Within HSEsol, AgLaSb₂ in #129 is found to have a formation enthalpy of -0.90 eV atom⁻¹.
Rh was studied in PBE+D3, where its average volume per atom equals 13.7 Å³/atom. In the lab, it shows a volume of 13.75 Å³/atom (diffraction).
Within revTPSS, LaNiO2 in P4/mmm is found to have a shear modulus (isotropic average) of 72.6 GPa, an aggregate Young's modulus of 189 GPa, an aggregate Poisson's ratio of 0.301, an elastic constant C11 of 319 GPa, an elastic constant C12 of 127 GPa and an elastic constant C13 of 77.9 GPa.
β-Ga₂O₃ in #12 was studied in HSEsol, where its elastic constant C33 equals 372 GPa, its elastic constant C44 equals 57.9 GPa and its elastic constant C66 equals 102 GPa.
BaFe12O19 in P63/mmc was studied in hybrid DFT (HSE06), where its formation enthalpy equals -1.85 eV atom⁻¹.
Au₂Ho in #139 was studied in vdW-DF-cx, where its formation enthalpy equals -0.92 eV atom⁻¹.
Within DFT (r2SCAN), anglesite (PbSO4) in Pnma is found to have an average volume per atom of 13.3 Å³/atom.
zinc-blende InP in F-43m was studied in r²SCAN+rVV10, where its cohesion energy equals 3.45 eV atom⁻¹. In the lab, it shows a cohesive energy of 158.6 kcal/mol, or 3.439 eV per atom.
Within rVV10, Li in Im-3m is found to have a lattice parameter a of 3.407 angstrom. As measured, it has a = 3.51 Å (bcc, higher-temperature allotrope).
Within revTPSS, BaMnO3 in P63mc (remark: without LO-TO splitting) is found to have a top zone-centre optical mode of 660 cm^-1. In experiments on BaMnO3 (P63mc), the highest zone-centre phonon is 660 cm⁻¹ (single crystal, 295 K, Raman).
Within DFT (LDA), VCuLiO₄ in #74 is found to have a formation enthalpy of -2.07 eV atom⁻¹.
Within B3LYP, AlB2-type CrB₂ is found to have a lattice parameter a of 2.989 angstrom and a lattice constant c of 3.146 angstrom. In the lab, CrB2 (P6/mmm) shows a = 2.969 Å (hexagonal).
Rh₂GdSi₂ in #139 was studied in B3LYP, where its characteristic Debye temperature Θ equals 434 K.
Within HSEsol, Rh₃Hf in #221 is found to have a lattice parameter a of 3.872 angstrom. Experimentally, Rh3Hf (Pm-3m) has a = 3.916 Å (Cu3Au type).
double perovskite TaYSr₂O₆ was studied in r²SCAN+rVV10, corrected for spin-orbit coupling, where its formation enthalpy equals -3.53 eV atom⁻¹.
CuCdSe₂O₆ in #14 was studied in optB88-vdW, where its lattice parameter a equals 7.618 angstrom, its b-axis length equals 10.468 angstrom, its lattice constant c equals 7.239 angstrom and its β equals 93.78 deg.
Hg₃Tl₂Se₄ in #15 was studied in DFT (r2SCAN), where its average volume per atom equals 29.2 Å³/atom. As measured, it has a volume of 27.26 Å³/atom (293 K, diffraction).
LiClO₄ in #62 was studied in MS2, where its formation enthalpy equals -0.52 eV atom⁻¹. When LiClO4 (Pnma) is measured, the formation enthalpy is -381 kJ/mol, or -0.6581 eV/atom (298.15 K, evaluated thermochemical table).
Within r²SCAN+U, fluorite UO₂ is found to have a shear modulus (isotropic average) of 86.7 GPa, an aggregate Young's modulus of 228 GPa, an aggregate Poisson's ratio of 0.314, an elastic constant C11 of 379 GPa, an elastic constant C12 of 117 GPa and an elastic constant C13 of 117 GPa. Experimentally, it has a shear modulus of 87 GPa (ceramic, 298 K), a Young's modulus of 230 GPa (cubic, polycrystal, 293 K), a Poisson's ratio of 0.302 (cubic), a C11 of 396 GPa (fluorite, single crystal) and a C12 of 121 GPa (cubic, single crystal, 298 K).
Within HSEsol, AlNaGe in #129 is found to have a lattice parameter a of 4.137 angstrom and a lattice constant c of 7.323 angstrom. When AlNaGe (P4/nmm) is measured, a = 4.163, c = 7.415 Å (anti-PbFCl type, single crystal, single-crystal XRD).
Within AM05, GaCr₂C in #194 is found to have an average volume per atom of 10.7 Å³/atom.
InGdBa₂Se₅ in #36 was studied in LAK, where its net magnetic moment μ equals 0.78 μ_B/atom.
AgAsSe₂ in #166 (r²SCAN-relaxed geometry) was studied in r²SCANh, where its calculated bandgap energy equals 0.46 eV. When AgAsSe2 (rocksalt (B1), Fm-3m) is measured, the band gap is 0.9 eV.
Within revPBE, chernovite (YAsO₄) is found to have a lattice parameter a of 7.211 angstrom and a lattice constant c of 6.367 angstrom. Measurements on it find a = 7.039, c = 6.272 Å (chernovite, single crystal).